DFT results

Within HSE06 hybrid DFT, Mn1 Ni2 O6 Ta1 (R3, #146) is found to have a calculated band gap of 0.0 eV. Ba2In7Sn (P-4m2) was studied in BLYP, where its calculated band gap equals 0.0 eV. Within r2SCAN meta-GGA, La1 Pb2 Pt2 (P4/nmm, #129) is found to have a calculated band gap of 0.0 eV. Co2 Mn4 Ni1 Pd1 (Amm2, #38) was studied in HSE06 hybrid DFT, where its calculated band gap equals 0.0 eV. Within DSH, H2 Li2 O1 S1 (P1, #1) (P1 order with 58% unlike pairs) is found to have a calculated band gap of 6.3 eV. Cd1 Se5 Zn4 (I4/mmm, #139) (on the lattice of PbZn4Se5) was studied in r2SCAN meta-GGA, where its calculated band gap equals 0.0 eV. When Cd0.2Zn0.8Se (alloy, zincblende, F-43m) is measured, the band gap is 2.37 eV (film, 300 K, spectroscopic ellipsometry). Within DFT-LDA, tristrontium dinitride (C2/m, #12) is found to have a calculated band gap of 0.7 eV. Cu2 Hg1 S3 Sn1 Te1 (Cm, #8) (+1.8% shear strain between [001] and [010]) was studied in optB88-vdW, where its calculated band gap equals 0.0 eV. A15 Nb3Si (-2.25% biaxial strain in the (001) plane, other dimensions held) was studied in r2SCAN meta-GGA, where its calculated band gap equals 0.0 eV. As measured, unstrained Nb3Si (Pm-3n) has a band gap of 0 eV (a metal, no gap). Within GGA-PBEsol, Cr2 Ir5 Ni1 (I4/mmm, #139) is found to have a calculated band gap of 0.0 eV. Ag1 Cl6 Cs2 Rh1 (Fm-3m, #225) was studied in PBEsol+DMFT, where its calculated band gap equals 1.3 eV. Within GW (G0W0 from r2SCAN), Mo3 S5 Se1 (R3, #146) is found to have a calculated band gap of 0.9 eV.